Simulation summary

* Ca2Zr2SO5 in Pmn2_1: DFT (PBE) energy of formation -3.02 eV per atom
* InGaZnO4 in R3m: DFT (PBE) energy of formation -1.64 eV per atom
* ZnSiS3 in R3m: DFT (PBEsol) (remark: doubtful: it includes the strain energy of another functional's geometry) energy of formation -0.52 eV per atom
* tetragonal BiOCl, nanosheet, 1-layer-thick film: PBE+D4 energy of formation -1.37 eV per atom
* Ge2SeS in Pmc21: PET-OMAD-S (machine-learned potential) (remark: doubtful: it includes the strain energy of another functional's geometry) energy of formation -0.26 eV per atom
* PtNiGeSi in P2_1: PET-OMat-S (machine-learned potential) energy of formation -0.32 eV per atom
* HfZrSeS3, nanosheet: DFT (PBEsol) energy of formation -1.52 eV per atom
* MgHgCd2Te4 in I-4: MACE-MPA-0 (machine-learned potential) energy of formation -0.51 eV per atom
* 2H-MoTe2 in P6_3/mmc: r2SCAN+rVV10 energy of formation -0.31 eV per atom [observed: MoTe2 (P21/m): formation enthalpy -84 kJ/mol (powder, 298.15 K, quoted from O'Hare and Hope)]
* WMoO6 in Pmc2_1: DFT (PBEsol) (remark: doubtful: it includes the strain energy of another functional's geometry) energy of formation -2.04 eV per atom
* LaY3Se4 in Pm-3m: PET-OMat-S (machine-learned potential) energy of formation -1.80 eV per atom
* Co3Pt2Al in P2/m: MACE-MPA-0 (machine-learned potential) energy of formation -0.25 eV per atom
* Si2AsP in Cm: PET-OMat-S+D3(BJ) (machine-learned potential) energy of formation -0.09 eV per atom
* ScGaS3 in P3m1: r2SCAN meta-GGA (remark: doubtful: it includes the strain energy of another functional's geometry) energy of formation -1.51 eV per atom
* Sn2Pb6Se5TeS2 in Pm: r2SCAN meta-GGA (remark: doubtful: it includes the strain energy of another functional's geometry) energy of formation -0.57 eV per atom
* GeC7 in P-43m: PET-OMat-S (machine-learned potential) energy of formation 0.69 eV per atom
* ZrSiO4 in I4_1/amd: DFT (PBE) energy of formation -3.15 eV per atom [observed: formation enthalpy -2033.4 kJ/mol (zircon, 298 K)]
* K10Au2AsP3 in P3m1: revPBE energy of formation -0.39 eV per atom
* Sr4Al6O13 in I-43m: DFT (PBEsol) energy of formation -3.05 eV per atom
* SrCaIr3O8 in R3m: optB86b-vdW (remark: doubtful: it includes the strain energy of another functional's geometry) energy of formation -1.61 eV per atom
* Ni3In in Pm-3m: RPBE (remark: doubtful: it includes the strain energy of another functional's geometry) energy of formation 0.04 eV per atom [observed: Ni3In (P63/mmc): formation enthalpy -46.93 kJ/mol (298.15 K, experimental value quoted from Schmid)]
* TaV3Nb2N6 in P-6: DFT (PBE) energy of formation -1.33 eV per atom
* TiWO5 in Pmm2: DFT (PBEsol) (remark: doubtful: it includes the strain energy of another functional's geometry) energy of formation -2.45 eV per atom
* FeOCl in Pmmn, nanosheet, 1-layer-thick film: rev-vdW-DF2 (remark: not the ground state) energy of formation -1.03 eV per atom